Q: What does SCAN give for InAl5As4Bi2 in P3m1 (remark: doubtful: it includes the strain energy of another functional's geometry)?
A: The formation energy is -0.3 eV per atom.

Q: What does GGA-PBEsol give for ZrTaCa2O6 in R3, No. 146?
A: The elastic constant C33 is 167.6 GPa, the elastic constant C44 is 82.79 GPa, the Poisson's ratio (Hill average) is 0.321, the longitudinal speed of sound in a polycrystal is 6.543 km/s, the transverse speed of sound in a polycrystal is 3.357 km/s and the elastic Debye temperature is 479.7 K.

Q: What does MACE-MPA-0 (machine-learned potential) give for LaAl5Sr4 in P4/mmm, No. 123?
A: The volume is 30 Å³ per atom.

Q: What does PBEsol+D3(BJ) give for Sn2Zn2SiO8 in C2/m, No. 12 (fixed Cd2Sn2SiO8 cell)?
A: The mean electron effective mass is 0.22 electron masses.

Task: estimate the LDA result for Pt4Zr2HfGe4 in Immm, No. 71.
Answer: density of states within about 0.4 eV of the Fermi level 0.370 states/eV per atom

Task: estimate the GGA-PBEsol result for BiCuEu in P6_3/mmc, No. 194.
Answer: lattice constant a 4.575 Å, lattice constant c 8.110 Å, density 9.588 g/cm³ and mean distance to the nearest neighbour 2.871 Å
Experiment gives BiCuEu (P63/mmc) a = 4.61, c = 8.521 Å (hexagonal ZrBeSi-type, single crystal, 180 K, single-crystal X-ray diffraction).

Task: estimate the GGA-PBE result for Ni9Cr4Tb3C2 in P6/mmm, No. 191.
Answer: lattice constant a 5.081 Å and lattice constant c 10.92 Å

Q: What does TPSS give for Ni4CoY2Si3 in P-4m2, No. 115 (-1% axial strain in the [100] direction)?
A: The net magnetic moment is 0.2 μB per atom.

Q: What does HSE give for tellurium (Te) in P3_121, No. 152 (under uniaxial strain of +2.4% in the [0001] direction, other dimensions fixed)?
A: The calculated smallest direct gap is 0.855 eV, the energy relative to the unstrained cell is 3.687 meV/atom and the uniaxial stress, positive in tension is 1.421 GPa.
Experiment gives unstrained Te (P3121) a band gap of 0.33 eV (0 K).

Task: estimate the GGA-PBEsol result for PdCu3Co12 in P-6m2, No. 187.
Answer: density of states within about 0.4 eV of the Fermi level 0.972 states/eV per atom, spin polarisation near the Fermi level -52.22 % and largest spin moment on one atom 1.562 μB

Q: What does r2SCAN+D3(BJ) give for PtSSe in R-3m, No. 166 (ordered, space group R-3m, 25% unlike pairs)?
A: The calculated band gap is 0.3 eV.

Q: What does r²SCAN give for CuS2O7 in P-1, No. 2 (at 3 gigapascals) (remark: doubtful)?
A: The hole mass (harmonic mean over directions) is 4.729 m_e.

Q: What does HSE06+BSE give for Kr in Fm-3m (at 2 GPa)?
A: The binding energy of the lowest direct exciton is 1.208 eV, the energy of the lowest bright exciton is 7.643 eV, the onset of strong absorption (10 per μm) is 7.401 eV, the reflectance at 589 nm is 5.695 %, the refractive index at 589 nm is 1.627 and the refractive index at 193 nm is 1.993.
Experimentally, Kr (solid, Fm-3m) at ambient pressure has an exciton binding energy of 1.5 eV (single crystal, n=1 Frenkel exciton) and a refractive index of 1.367 (at 589 nm, 67 K).

Task: estimate the mBEEF result for SrFeN2 in Cmce.
Answer: density of states within about 0.4 eV of the Fermi level 0.606 states/eV per atom

Task: estimate the HSE12s result for ordered Zr2Al0.5In0.5 in Pmmn, No. 59 (remark: doubtful: it includes the strain energy of another functional's geometry).
Answer: energy relative to the P-6m2 order -4.795 meV/atom

Q: What does GW (G₀W₀@PBEsol) give for Ca4SrBaP4 in C2/m, No. 12?
A: The calculated band gap is 2.4 eV.